Simulation summary

Calculations on IrGaS (Pmn21) with PBEsol yield a bulk modulus of 153 GPa.
Calculations on Fe2Co3Ni (C2/m) with PET-OMat-S (machine-learned potential) yield a bulk modulus of 181 GPa.
With SOGGA, we obtain for TiTaWAl (F-43m) a bulk modulus of 194 GPa.
Calculations on CuNi2Co3 (P4/mmm) with PBEsol yield a bulk modulus of 222 GPa.
Calculations on MnCu2Ga (Fm-3m) with HSEsol yield a bulk modulus of 119 GPa.
With SevenNet-l3i5 (machine-learned potential), we obtain for YPtInAl4 (P4/mmm) a bulk modulus of 93 GPa.
With HSE06, we obtain for WTaTiC3 (P-6) a bulk modulus of 306 GPa.
With PBEsol, we obtain for RbScTe2 (P63/mmc) a bulk modulus of 32 GPa.
Calculations on LaIrCu (Imma) with MACE-MPA-0 (machine-learned potential) yield a bulk modulus of 113 GPa.
Calculations on LiPbSeI (R3m) with PET-MAD-S 1.6 (machine-learned potential) yield a bulk modulus of 26 GPa.
Calculations on beta-NiS with PET-OMAD-S (machine-learned potential) yield a bulk modulus of 143 GPa. When it is measured, the bulk modulus is 111 GPa (single crystal, single-crystal X-ray diffraction to 34.7 GPa).
Calculations on TiPtAu2 (P4/mmm) with PBEsol yield a bulk modulus of 194 GPa.
Calculations on CsCaSbBr6 (P312) with LDA yield a bulk modulus of 9 GPa.
With r2SCAN, we obtain for BaBeSi (Pnma) a bulk modulus of 41 GPa.
With PBEsol, we obtain for CsCaI3 (Cmcm) a bulk modulus of 15 GPa.
With PBEsol, we obtain for MgRuCuSn (F-43m) a bulk modulus of 135 GPa.
Calculations on CaMgLaAg (P4mm) with HSE06 yield a bulk modulus of 34 GPa.
Calculations on MoCuAl2 (P4/mmm) with HISS yield a bulk modulus of 162 GPa.
Calculations on Ba2HgS2Br2 (C2/m) with SevenNet-0 (machine-learned potential) yield a bulk modulus of 8 GPa.
Calculations on Ta3W2Ru (P4/mmm) with HSEsol yield a bulk modulus of 283 GPa.
With r2SCAN, we obtain for ScTe (P-6m2) a bulk modulus of 67 GPa.
Calculations on MgPt2Ga (P4/mmm) with PBEsol yield a bulk modulus of 172 GPa.
Calculations on Rh3AsP (I212121) with PET-MAD-S 1.6 (machine-learned potential) yield a bulk modulus of 193 GPa.
With EAM (force field), we obtain for Ni2CuAg5 (P2/m) a bulk modulus of 118 GPa.